Computed values

When tetragonal Ni$_{2}$BaAs$_{2}$ is calculated with r2SCAN+rVV10, for the best-conducting or the mean polarisation, the lowest plasmon energy (best-conducting or mean polarization) is 12.95 eV. When tetragonal WZr$_{2}$Ge$_{2}$ (P4/mbm, tetragonal) is calculated with r2SCAN meta-GGA, the crystallographic density D$_{x}$ is 9.57 g/cm^3, the E$_{hull}$ (compound itself excluded from the hull) is 59 meV/atom, the E$_{coh}$ is 6.06 eV/atom and the electronic density of states at the Fermi level N(E$_{F}$) is 0.27 per eV per atom. We ran r2SCAN meta-GGA on Na2Sn2O3 (R32) and found that its ε$_{∞}$ is 5.10, its wavenumber of the softest optical phonon is -110 cm⁻¹ and its maximum zone-center phonon frequency with LO-TO splitting is 718 cm⁻¹. As measured, SbOCl (P21/c) has a volume of 22.66 Å³/atom (diffraction). We ran HSE06+D3 on monoclinic SbOCl (P2$_{1}$/m, monoclinic) and found that its mean atomic volume is 21 Å^3/atom. When orthorhombic KRbAsP$_{2}$ (Fmmm, orthorhombic) is calculated with HSE06 hybrid DFT, the calculated bandgap is 1.1 eV. When trigonal Sc$_{6}$Ca$_{2}$SrO$_{12}$ (P$\bar{3}$, trigonal) is calculated with HSE06, of the electrons alone, at long wavelengths, the optical anisotropy Δn is 0.038 and the real part of the refractive index is 1.976. When AuF (P63/mmc) is calculated with r2SCAN meta-GGA, the formation energy per atom is -0.4 eV/atom. When orthorhombic CuNa$_{2}$As (Cmcm, orthorhombic) is calculated with r2SCAN meta-GGA, the calculated bandgap is 0.8 eV.